Simulation summary

double perovskite Cs2AgInF6 (Fm-3m) | HSEsol | volume 18 A^3/atom
Zr3NbC4 (R-3m) | r²SCAN | volume 13 A^3/atom
calcium gadolinium oxide Ca2Gd2O5 (No. 55) | r²SCAN | volume 15 A^3/atom
Ag2Fe4S7 (P21) | r²SCAN | volume 21 A^3/atom
hafnium tantalum nitride HfTaN3 (No. 63) | r²SCAN | volume 11 A^3/atom
gold gallium oxide AuGa3O6 (No. 10) | HSE | volume 13 A^3/atom
gallium selenide Ga2Se (No. 164) | r2SCAN+rVV10 | volume 20 A^3/atom
indium carbide InC (No. 164) | r2SCAN+rVV10 | volume 18 A^3/atom
Fe2Ga2Te5 (C2) | r2SCAN+rVV10 | volume 28 A^3/atom
strontium tin oxide SrSn2O5 (No. 15) | r²SCAN | volume 15 A^3/atom
TiRuO4 (P21/c) | r²SCAN | volume 10 A^3/atom
copper nickel fluoride CuNiF8 (No. 15) | r²SCAN | volume 11 A^3/atom
tantalum nitride TaN2 (No. 164) | r²SCAN | volume 11 A^3/atom
lanthanum zinc oxide LaZnO2 (No. 164) | r²SCAN | volume 20 A^3/atom
La3Ru7 intermetallic (No. 62) | r²SCAN | volume 19 A^3/atom
La3ZrN4 (C2/m) | r²SCAN | volume 17 A^3/atom
chromium telluride Cr2Te3 (No. 163) | r²SCAN | volume 26 A^3/atom; vs expt.: volume 24.27 Å³/atom (diffraction)
cadmium gallium telluride CdGa2Te4 (No. 166) | optB86b-vdW | volume 32 A^3/atom; vs expt.: CdGa2Te4 (I-4): volume 31.32 Å³/atom (diffraction)
Ho2CrO2S4 (P21/m) | r2SCAN+rVV10 | volume 18 A^3/atom
iron gallium oxide FeGaO3 (No. 8) | r2SCAN+U | volume 11 A^3/atom
Zn2OSe (No. 4) | r2SCAN+rVV10 | volume 17 A^3/atom
B (No. 155), NM calculation | r²SCAN | volume 7 A^3/atom; vs expt.: B (R-3m): volume 7.32 Å³/atom (diffraction)
HfTi7 (Fm-3m) | r²SCAN | volume 18 A^3/atom
niobium carbide NbC (No. 194), NM calculation | r²SCAN | volume 11 A^3/atom; vs expt.: NbC (Fm-3m): volume 11.16 Å³/atom (diffraction)
calcium yttrium antimonide Ca3Y2Sb4 (No. 92) | r²SCAN | volume 30 A^3/atom
Sc3TiN4 (Cmmm) | r²SCAN | volume 11 A^3/atom
Cs35Au36 intermetallic (No. 25) | r²SCAN | volume 40 A^3/atom
zinc tantalum oxide ZnTa2O5 (No. 2) | r²SCAN | volume 12 A^3/atom
titanium molybdenum nitride TiMo2N4 (No. 12) | r²SCAN | volume 11 A^3/atom
MgAlSb (P3m1) | r2SCAN+rVV10 | volume 25 A^3/atom
ordered Sc0.75In0.25N (No. 164) | r²SCAN | volume 12 A^3/atom
zirconium titanium oxide Zr2TiO6 (No. 13) | r²SCAN | volume 11 A^3/atom